HSE06@PBE predicts that ordered Hf0.5Zr0.5O2 (P-4m2) (-0.75% biaxial strain in the (001) plane) has a calculated maximum bandgap in the neighbourhood of the Fermi energy of 6.353 eV and a calculated occupied-unoccupied gap of 6.353 eV.

DFT-PBE predicts that a two-dimensional crystal of ordered SnSe1.5S0.5 (remark: doubtful: it includes the strain energy of another functional's geometry) has an enthalpy of mixing from the two-dimensional end members SnS2 and SnSe2 of the same structure type of 4.914 meV per atom.

DFT-PBEsol gives the point defect Cu_Mg (site 2 of 2) in ordered Cd0.25Mg0.75O (P-4m2) (substituted fraction x = 1/12) a net magnetic moment of the simulation cell (spin only) of 0.999 Bohr magnetons and a maximum local spin moment of 0.576 Bohr magnetons.

HSE06+D3(BJ) predicts that the (110) surface of LaSO (Cmce) (13.4 Å film) has a calculated bandgap of 2.70 eV. Experiment gives LaSO (Cmce) an optical gap of 2.56 eV (the onset of absorption within the sulphur pairs, at an unstated temperature, by diffuse reflectance, on a powder).

DFT-PBEsol gives gamma-CuI (F-43m) a unit-cell parameter a of 5.974 Å, a ρ of 5.934 g/cm^3, a mean NN distance of 2.587 Å and a minimum interatomic distance of 2.587 Å. As measured, CuI (F-43m) has a = 6.043 Å (sphalerite, 298 K) and a density of 5.686 g/cm³ (zincblende, 300 K, X-ray).

DFT-PBE predicts that WPdSi(010) (Pnma) (thickness t = 3.6 Å) has a density of states within about 0.2 eV of the Fermi energy of 0.526 states/eV per atom.

MACE-MPA-0+D3(BJ) (machine-learned potential) predicts that the point defect Li_i^{0} in ordered W0.5Mo0.5S0.25Se1.75 (Cm) (24-atom cell, μ_i = μ_i(pure element)) has a formation enthalpy of -1.32 eV.

r2SCAN+rVV10 predicts that the point defect V_O^{0} (site 1 of 3) in chromium(VI) oxide (Ama2) (periodic cell with 32 atoms) has a net magnetic moment of the simulation cell (spin only) of 2 Bohr magnetons.

DFT-PBEsol predicts that Ga substituting for Cd in CdHgS2 (R3m) (1 in 7) has a ΔE_sub of 0.22 eV.

DFT-r2SCAN predicts that a neutral Nb vacancy in Li2TaNbO6 (R3) (40-atom cell, from the pure elements) has a formation enthalpy of 18.43 eV.

DFT-PBEsol gives a sheet of WMoSe4 a unit-cell parameter a of 3.270 Å, a b-axis length of 5.664 Å, a mean NN distance of 2.518 Å, a vertical distance between the top and bottom atoms of 3.335 Å and an avg. distance from Mo to its 6 NNs of 2.518 Å.

DFT-PBE predicts that the point defect F_O (site 3 of 3) in KLaTi2O6 (Amm2) (substituted fraction x = 1/18) (remark: doubtful) has a net magnetic moment of the simulation cell (spin only) of 0.128 Bohr magnetons and a maximum local spin moment of 0.028 Bohr magnetons.